First-principles data

| crystal | space group | functional | bulk modulus [GPa] | measured |
|---|---|---|---|---|
| AlTiN$_2$ | No. 123 | r2SCAN meta-GGA | 279 | - |
| defect chalcopyrite zinc gallium telluride | - | r2SCAN+rVV10 | 37 | ZnGa2Te4 (alloy, I-42m): bulk modulus 39.8 GPa (295 K, diamond-anvil X-ray diffraction to 12.1 GPa) |
| Hf3GaC2 | P63/mmc | r2SCAN meta-GGA | 170 | - |
| Hf$_4$N$_3$ | No. 166 | r2SCAN meta-GGA | 236 | - |